| formula | symmetry | system | functional | remark | result | experiment |
|---|---|---|---|---|---|---|
| Na3Sn | I4/mmm | - | PBEsol | - | DOS within ~0.4 eV of EF 0.378 states/eV per atom | - |
| Pt2Pd2AlZn3 | Fmm2 | - | SevenNet-0 (machine-learned potential) | doubtful: it relaxed to a cell whose proportions differ from the given one's by over 8% | ΔEf -0.67 eV per atom | - |
| TiMo3C2N2 | P-3m1 | Se substituting for C, 1 in 8 | PBEsol | - | energy of substitution 2.08 eV | - |
| Hf2ZrMoPb2 | Immm | (001) surface, 22.7 Å film | r2SCAN+SOC | - | DOS within ~0.2 eV of EF 0.447 states/eV per atom | - |
| SrCu2O3 | Pmmn | (100) surface, 8.0 Å film | r2SCAN | - | ionization potential (IP) 4.31 eV | - |
| In4Ga4Sb7As | Pm | - | PET-MAD-S 1.6 (machine-learned potential) | - | bulk elastic modulus 46 GPa | - |
| MoReNi4 (100) | C2/m | 11.5 Å film | PET-OMat-S (machine-learned potential) | - | E_surf 2.43 J/m² | - |
| rock-salt InN | Fm-3m | - | PW91 | - | average volume per atom 12.9 A^3/atom | InN (P63mc): volume 15.39 Å³/atom (diffraction) |
| Mo2SSe2Te | P21/m | - | PBE | - | me* 0.67 m0 | - |
| HfSiC2 | P3m1 | (11-20) surface, 6.6 Å film | PBEsol | - | computed Eg 1.09 eV | - |
| zinc blende GaN | - | - | PBE | - | bulk elastic modulus 172 GPa | GaN (wurtzite, P63mc): bulk modulus 204 GPa |
| Nb2CN (11-20) | P3m1 | 8.1 Å film | PBE | - | electron work function 3.86 eV | - |
| Al3As2Bi | I-4m2 | - | LAK | doubtful: it includes the strain energy of another functional's geometry | ΔEf -0.29 eV per atom | - |
| ZnGeN2 | R3m | C substituting for N (next to 1 Ge and 3 Zn), under -0.8% of biaxial strain in the (0001) plane (on the ordered crystal's own axes), 1 in 14 | PBE+D3 | doubtful: it includes the strain energy of another functional's geometry | energy of substitution 3.17 eV | - |
| BN | F-43m | (110) surface, 9.0 Å film | PBEsol | - | computed lowest direct band-gap energy E_dir 2.621 eV | BN (hexagonal (layered), P63/mmc): smallest direct gap 6.42 eV (film, 300 K, photocurrent excitation spectroscopy) |
| B2 LuIr | Pm-3m | neutral Ir vacancy, 32-atom cell, Ir-rich | PBEsol | - | energy of formation 1.42 eV | - |
| MgCdZn2O4 | Cm | - | MACE-MPA-0 (machine-learned potential) | - | bulk elastic modulus 106 GPa | - |
| Zr2PdZn (110) | P4/mmm | 7.1 Å film | PBEsol | - | DOS within ~0.2 eV of EF 1.271 states/eV per atom | - |
| orthorhombic PtSi | Pnma | - | PBE | - | DOS within ~0.2 eV of EF 0.237 states/eV per atom | - |
| Si5GeN8 | Pm | - | PBEsol | - | mixing enthalpy with respect to P63/m Si3N4 and P63/m Ge3N4 9.629 meV atom⁻¹ | - |
| ZrNbN2 | P-6m2 | neutral missing Nb atom, 36-atom cell, from the pure elements | PBE | - | energy of formation 3.14 eV | - |
| CuPt-ordered In0.5Ga0.5As (11-20) | R3m | 8.4 Å film | PBEsol+D3 | - | CBM depth below vacuum 4.08 eV | - |
| NaGeI3 | P21/m | 2D sheet, 1 layer | optB86b-vdW | - | ionization potential (IP) 6.09 eV | - |
| InAl2AsBi2 | Cm | - | r2SCAN | - | average volume per atom 30.6 A^3/atom | - |
| Cu2O | Pn-3m | N-on-O substitution, 1 in 8 | PBEsol | - | lattice parameter a 4.245 Å; average of the 4 shortest interatomic distances from the doping site 1.800 Å; change in cell volume per atom -0.502 % | - |
| Cu4OS | P-43m | - | SevenNet-0 (machine-learned potential) | - | lowest q = 0 optical phonon frequency ν_opt (minus sign if imaginary) -33.66 cm⁻¹ | - |
| Ca2NBr (11-20) | R-3m | 5.5 Å film | PBE+D3 | - | computed lowest direct band-gap energy E_dir 0.726 eV | - |
| Si2N2O (110) | Cmc21 | 18.9 Å film | r2SCAN | - | mean distance to the closest neighbouring atom 1.655 Å; vertical distance between the film's topmost and bottommost nuclei 17.16 Å; minimum atomic pair distance r_min 1.596 Å | - |
| Cs3La3Si2I4 | Cc | neutral missing Si atom (site 1 of 2), 24-atom cell | PBE | - | net spin magnetic moment per cell 2 μ_B; largest atomic spin magnetic moment 0.209 μ_B | - |
| ZnSiN2 | R3m | neutral Cu interstitial, 28-atom cell, from the pure elements | SevenNet-l3i5+D3(BJ) (machine-learned potential) | - | energy of formation 3.33 eV | - |
| ordered AlP0.5As0.5 (11-20) | P3m1 | 11.9 Å film | r2SCAN | - | CBM depth below vacuum 3.80 eV | - |
| YScInN3 | Imm2 | - | PBE | without LO-TO splitting | highest-frequency Γ mode without LO–TO splitting 516 cm⁻¹ | - |